Computed values

Ga3AlP4 [Pmm2] | GFN1-xTB (tight binding) | volume per atom: 22.2 Å^3/atom
ZnCd2S3 [P-3m1, no. 164] | LDA+U | volume per atom: 17.8 Å^3/atom
ZrTa2C [Cmmm, no. 65], ε_biax = +2% in the (001) plane | vdW-DF-cx | volume per atom: 16.5 Å^3/atom
B-V2O5, ε_biax = +4.5% in the (010) plane | r2SCAN+D3(BJ)-ATM | volume per atom: 10.7 Å^3/atom [experimental value: unstrained V2O5 (Pmmn): volume 12.65 Å³/atom (diffraction)]
Pd2In3 [P-3m1, no. 164], +1% axial strain in the [11-20] direction | PET-OMat-S (machine-learned potential) | volume per atom: 20.9 Å^3/atom
Sb3GaN2As2 [Cmm2, no. 35] | PET-OMat-S (machine-learned potential) | volume per atom: 22.2 Å^3/atom
ordered MgSe0.5Te0.5 [P4/mmm, no. 123] | rMS-RPBEl | volume per atom: 24.1 Å^3/atom
W2RuNi [Pmm2, no. 25] | DFT (LDA) | volume per atom: 13.5 Å^3/atom
CuAl2-type FeGe2, under 6 GPa | DFT-HSE06 (remark: doubtful) | volume per atom: 14.2 Å^3/atom
Li3POSe3 [Cm, no. 8] | DFT-PBEsol | volume per atom: 19.0 Å^3/atom
CdPbS2 [P4/mmm] | BLYP | volume per atom: 25.6 Å^3/atom
TiNi3Li2 [P4/mmm] | DFT-PBEsol | volume per atom: 11.6 Å^3/atom
B2 MgY | PET-OMAD-S (machine-learned potential) | volume per atom: 26.5 Å^3/atom [experimental value: volume 27.37 Å³/atom (diffraction)]
alpha-GeSe, -0.5% axial strain in the [010] direction | r2SCAN+rVV10 | volume per atom: 23.8 Å^3/atom [experimental value: unstrained GeSe (Pnma): volume 22.91 Å³/atom (diffraction)]
In2Al2SbAs3 [P-4m2, no. 115], +1.5% axial strain in the [001] direction | r2SCAN+SOC | volume per atom: 27.1 Å^3/atom
Ag2AlGaS4 [I-4, no. 82] | DFT-PBEsol | volume per atom: 20.8 Å^3/atom
K2PCl5 [I4mm] | DFT-r2SCAN | volume per atom: 28.1 Å^3/atom
FeMo5Ge2 [P-4m2, no. 115] | PET-OMat-S (machine-learned potential) | volume per atom: 14.6 Å^3/atom
Na2AlGaSe4 [I-42m] | DFT-r2SCAN | volume per atom: 23.1 Å^3/atom
Pb2BO3Br [P321, no. 150] | SevenNet-0 (machine-learned potential) | volume per atom: 21.6 Å^3/atom
SrNi2Al [R-3m] | DFT-PBEsol | volume per atom: 19.2 Å^3/atom
Ti3Ag [Pm-3n, no. 223], ε_biax = -1% in the (001) plane | DFT-r2SCAN | volume per atom: 16.5 Å^3/atom [experimental value: unstrained Ti3Ag (P4/mmm): volume 17.31 Å³/atom (diffraction)]
Ba2AlTaO6 [Fm-3m] | DFT-PBEsol | volume per atom: 12.5 Å^3/atom
L12 Mn3Pt | mBEEF | volume per atom: 15.2 Å^3/atom [experimental value: volume 14.08 Å³/atom (diffraction)]
LaHTe2 [P21/m, no. 11] | BLYP | volume per atom: 33.3 Å^3/atom
Y6Co4NiPd [I4/mmm, no. 139], +1.2% axial strain in the [100] direction | DFT-HSE06 | volume per atom: 20.7 Å^3/atom
Ba2AuSb [Fm-3m, no. 225], ε_biax = +3% in the (001) plane | rSCAN | volume per atom: 37.4 Å^3/atom
AgCd2AlTe4 [I-42m], -1.5% biaxial strain in the (001) plane | DFT (LDA) | volume per atom: 30.3 Å^3/atom
BeCd3Te2Se2 [Cmm2, no. 35] | BEEF-vdW | volume per atom: 29.8 Å^3/atom
AgCu7 [Fm-3m, no. 225] | vdW-DF-cx | volume per atom: 12.2 Å^3/atom
CrRh4CuGa2 [P4/mmm, no. 123], under 10 GPa | PET-OMat-S (machine-learned potential) | volume per atom: 13.0 Å^3/atom
BaSrCu2Cr2As4 [C222] | DFT-PBEsol | volume per atom: 20.2 Å^3/atom